Q: What does DFT (PBEsol) give for a lanthanum atom occupying a cerium lattice site (La_{Ce}) in CeMo2CSi2 (space group Cmmm) (ε_biaxial = +1%, strain plane (110) in the ordered-cell basis, doping level 1/4)?
A: The substitution energy is 0.0 eV.

Task: estimate the DFT (PBEsol) result for an aluminum atom occupying a gallium lattice site (Al_{Ga}) (next to 3 As and 1 P) in In2Ga4PAs5 (space group Pmm2) (substitution level 1/8).
Answer: lattice constant a 4.077 Å, lattice constant b 12.22 Å, lattice constant c 5.767 Å, mean distance from the doped site to its 4 nearest neighbours 2.440 Å and change in volume per atom 0.040 %

Task: estimate the SevenNet-l3i5+D3(BJ) (machine-learned potential) result for an ultrathin sheet of BiSb5Se2Te7 (space group Cm) (2 layers thick).
Answer: cleavage energy 0.4 J/m2

Q: What does PET-MAD-S 1.6 (machine-learned potential) give for a neutral missing tantalum atom (v_{Ta}) in TaWN2 (space group Pmm2) (vs. pure elements, 32 atoms/cell)?
A: The formation energy is -0.4 eV.

Task: estimate the DFT (PBEsol) result for the (10-10) surface of CoAl (cobalt aluminide) (space group R-3m) (4.6 Å thick film).
Answer: work function 4.4 eV

Q: What does r2SCAN meta-GGA give for the (001) surface of Mn2AlSb (space group P21) (14.8 Å film)?
A: The density of states within about 0.2 eV of the Fermi level is 0.561 states/eV per atom, the spin polarisation near the Fermi level is -33.66 % and the largest spin moment on one atom is 3.735 μB.

Task: estimate the DFT (PBEsol) result for Li2TiMoO6 (space group R3).
Answer: volume 10 Å³/atom

Q: What does SCAN give for CrCl3 (space group C2/m)?
A: The calculated band gap is 2.8 eV.
In the lab, CrCl3 (C2/m) shows an optical gap of 3.1 eV (monoclinic layered, optical transmission).

Task: estimate the r2SCAN meta-GGA result for Ti3Ta2Ru5 (space group P2/m).
Answer: density 11.21 g/cm³, mean distance to the nearest neighbour 2.675 Å, lattice constant a 6.942 Å, lattice constant b 3.108 Å, lattice constant c 6.944 Å and β of the conventional cell 90.07 °

Q: What does DFT (PBE) give for SnSiGe2(11-20) (space group P3m1) (d_slab = 8.3 Å, hydrogen termination)?
A: The electron affinity is 3.5 eV.

Q: What does DFT (PBE) give for AgCuIn4(100) (space group I422) (13.7 Å thick film)?
A: The work function is 4.0 eV.

Task: estimate the vdW-DF-cx result for a slab model of the (001) surface of Cu2Sb (dicopper antimonide) (≈12-Å-thick layer).
Answer: work function 4.6 eV

Task: estimate the DFT (PBEsol) result for a carbon atom occupying a nitrogen lattice site (C_{N}) (site 4 of 4) in Ge2SiN4 (space group R3m) (dopant: C, 6.25%) (remark: doubtful).
Answer: net spin moment of the cell 0.374 μB and largest spin moment on one atom 0.110 μB

Task: estimate the DFT (PBEsol) result for K2La2Si3CO12 (space group Pm) (remark: doubtful: the cell and its end members may not have kept one structure).
Answer: energy of mixing from KLaC2O6 and KLaSi2O6 in the Pmn21 structure 6.330 meV/atom

Q: What does r2SCAN meta-GGA give for β-silicon nitride(0001) (7.3 Å thick film) (remark: doubtful: it includes the strain energy of another functional's geometry)?
A: The surface energy is 3.0 J/m2.
In experiments on Si3N4 (phase not stated), the mean surface energy is 1.8 J/m² (clean powder).

Task: estimate the MS2 result for a neutral monovacancy (v_{Ir}) in hcp iridium (space group P6_3/mmc) (vs. pure elements, 36 atoms/cell) (remark: doubtful: it includes the strain energy of another functional's geometry).
Answer: formation energy 1.6 eV
In the lab, Ir (Fm-3m) shows a vacancy formation energy of 1.97 eV.

Task: estimate the r2SCAN meta-GGA result for AuNiPdSn(11-20) (space group P3m1) (8.0 Å thick film).
Answer: work function 4.7 eV

Task: estimate the r2SCAN+rVV10 result for an ultrathin sheet of NbSnS2Se2 (space group Pm) (1-layer slab).
Answer: calculated band gap 0.0 eV

Task: estimate the r2SCAN meta-GGA result for Ga3AsSb2(010) (space group Imm2) (19.0 Å thick film).
Answer: ionization potential 4.7 eV

Task: estimate the DFT-LDA result for IrMn(110) (space group P4/mmm) (3.7 Å thick film).
Answer: surface energy 3.7 J/m2

Task: estimate the DFT (PBEsol) result for an aluminum atom occupying a titanium lattice site (Al_{Ti}) in TiSnO4 (space group F-43m) (substitution level 1/4).
Answer: calculated widest gap near the Fermi level 3.585 eV and calculated gap between filled and empty levels 0.000 eV

Q: What does DFT (PBE) give for Ni3Te2(010) (space group P2_1/m) (5.6 Å thick film)?
A: The work function is 4.4 eV.

Task: estimate the revPBE+D3(BJ) result for an ultrathin sheet of 4H-tin disulfide (3 layers thick).
Answer: cleavage energy 0.6 J/m2

Task: estimate the PBE0@PBE result for an ultrathin sheet of BaSr3F4I4 (remark: doubtful).
Answer: electron affinity 1.6 eV

Q: What does r2SCAN meta-GGA give for a neutral nickel-on-copper antisite defect (Ni_{Cu}) in Ag3CuNi2Sn2 (space group Amm2) (supercell of 32 atoms)?
A: The density of states within about 0.4 eV of the Fermi level is 0.454 states/eV per atom.

Q: What does r2SCAN meta-GGA give for a neutral missing carbon atom (v_{C}) (next to 2 B and 2 C) in BC2N (space group Pmm2) (vs. pure elements, 32 atoms/cell) (remark: doubtful: it includes the strain energy of another functional's geometry)?
A: The formation energy is 5.7 eV.

Q: What does PET-OMat-S (machine-learned potential) give for InAlSb2(11-20) (space group P3m1) (6.7 Å thick film)?
A: The surface energy is 0.4 J/m2.

Q: What does DFT (PBE) give for a neutral missing germanium atom (v_{Ge}) in Sn3Ge3N8 (space group R3) (vs. pure elements, 28 atoms/cell)?
A: The formation energy is 6.9 eV.

Q: What does DFT (PBEsol) give for Ga2NP (space group Pmn2_1) (remark: doubtful)?
A: The shear modulus (Hill average) is 65.08 GPa, the Young's modulus (Hill average) is 164.4 GPa, the Poisson's ratio (Hill average) is 0.264, the Vickers hardness (empirical estimate) is 9.827 GPa, the longitudinal speed of sound in a polycrystal is 6.358 km/s and the transverse speed of sound in a polycrystal is 3.603 km/s.

Task: estimate the DFT (PBE) result for a neutral missing lithium atom (v_{Li}) in LiZn (space group P4/mmm) (Zn-rich environment, 32 atoms per supercell) (remark: doubtful: it includes the strain energy of another functional's geometry).
Answer: formation energy 0.6 eV

Task: estimate the PET-OMat-S (machine-learned potential) result for Pt2NiCd (space group C2/m) (remark: without LO-TO splitting).
Answer: highest zone-center phonon 207 cm-1

Task: estimate the DFT (PBEsol) result for the (010) surface of HfZrO4 (HZO) (space group Pc) (10.1 Å thick film).
Answer: calculated band gap 3.5 eV